Band gap: theory against experiment

pyrochlore iridate Y2Ir2O7: calculated: DFT-HSE06 0.00 eV; AM05 0.00 eV; r²SCAN-L 0.00 eV; DFT-r2SCAN 0.00 eV; r²SCAN+rVV10 0.00 eV; DFT-PBEsol 0.00 eV | lab: 0.4 eV (optical conductivity at low temperature)
RuTi (Pm-3m): calculated: DFT (LDA) 0.00 eV | lab: 0 eV (B2, a metal, no gap)
NbN (Fm-3m): calculated: DFT-PBE 0.00 eV; revPBE 0.00 eV; DFT-PBEsol 0.00 eV; DFT-HSE06 0.00 eV; DFT (LDA) 0.00 eV; LAK 0.00 eV; DFT-r2SCAN 0.00 eV; TM 0.00 eV | lab: 0 eV (a metal, no gap)
Ni3TeO6 (R3): calculated: DFT-PBEsol 0.22 eV; mBJ 1.90 eV; mTASK, on the r²SCAN+U structure 2.40 eV; G₀W₀@r²SCAN+U, on the r²SCAN+U structure 3.46 eV; DFT-r2SCAN 1.71 eV; LC-ωPBE, on the r²SCAN+U structure 8.78 eV; PBE0 3.14 eV; DFT (LDA) 0.00 eV | lab: 2.6 eV (single crystal, optical transmittance)
ThIr3B2 (P6/mmm): calculated: DFT-PBE 0.00 eV; rSCAN 0.00 eV; DFT-r2SCAN 0.00 eV; r²SCAN+rVV10 0.00 eV; DFT-PBEsol 0.00 eV; optB88-vdW 0.00 eV; DFT (LDA) 0.00 eV | lab: 0 eV (a metal, no gap)
HfOsP (P-62m): calculated: BLYP 0.00 eV; HSEsol 0.00 eV; TM 0.00 eV; DFT-HSE06 0.00 eV; DFT-PBEsol 0.00 eV; DFT-r2SCAN 0.00 eV | lab: 0 eV (a metal, no gap)
HfV2Ga4 (I4/mmm): calculated: r²SCAN+SOC 0.00 eV; WC 0.00 eV; DFT-r2SCAN 0.00 eV; DFT-HSE06 0.00 eV; HSEsol 0.00 eV; DFT-PBEsol 0.00 eV; DFT (LDA) 0.00 eV; MS-PBEl 0.00 eV | lab: 0 eV (a metal, no gap)
orthorhombic Mo2C: calculated: DFT (LDA) 0.00 eV; DFT-PBEsol 0.00 eV; DFT-r2SCAN 0.00 eV; LAK 0.00 eV; BLYP 0.00 eV; DFT-HSE06 0.00 eV; r²SCAN+SOC 0.00 eV; DFT-PBE 0.00 eV | lab: 0 eV (a metal, no gap)
Ca3Rh8B6 (Fmmm): calculated: DFT-r2SCAN 0.00 eV; DFT-PBE 0.00 eV | lab: 0 eV (a metal, no gap)
Am (P63/mmc): calculated: DFT-r2SCAN 0.00 eV | lab: 0 eV (a metal, no gap)
PtGa (P213): calculated: DFT-HSE06 0.00 eV; DFT-PBEsol 0.00 eV; LAK 0.00 eV; DFT (LDA) 0.00 eV; DFT-r2SCAN 0.00 eV; DFT-PBE 0.00 eV; vdW-DF 0.00 eV | lab: 0 eV (B20, a metal, no gap)
rhombohedral Cr2S3: calculated: DFT-HSE06 1.34 eV; HSE03 1.14 eV; DFT-PBE 0.35 eV; r²SCAN+rVV10 0.80 eV; PW91 0.36 eV; DFT-r2SCAN 0.81 eV; GW (G₀W₀@r²SCAN) 1.43 eV; DFT-PBEsol 0.26 eV | lab: 0.98 eV (powder, UV-Vis absorption)
Heusler Co2MnGa: calculated: DFT-HSE06 0.00 eV; HSEsol 0.00 eV; revPBE 0.00 eV; DFT (LDA) 0.00 eV; optB86b-vdW 0.00 eV; DFT-PBE 0.00 eV; DFT-PBEsol 0.00 eV; DFT-r2SCAN 0.00 eV | lab: 0 eV (L2_1 full Heusler, metallic, no gap)
bcc W: calculated: DFT-PBEsol 0.00 eV; DFT-PBE 0.00 eV; rSCAN 0.00 eV; DFT-HSE06 0.00 eV; optB88-vdW 0.00 eV; DFT (LDA) 0.00 eV; DFT-r2SCAN 0.00 eV; TPSS 0.00 eV | lab: 0 eV (a metal, no gap)
Y3Rh (Pnma): calculated: r²SCAN+D4 0.00 eV; mTASK 0.00 eV; DFT-PBEsol 0.00 eV; DFT-PBE 0.00 eV; DFT-r2SCAN 0.00 eV | lab: 0 eV (a metal, no gap)
YCrB4 (Pbam): calculated: DFT-HSE06 0.00 eV; revTPSS 0.00 eV; DFT-PBEsol 0.07 eV; r²SCAN+rVV10 0.00 eV; DFT-r2SCAN 0.00 eV | lab: 0.17 eV; 0.2 eV (orthorhombic YCrB4 type, 300 K, X-ray absorption and emission spectroscopy)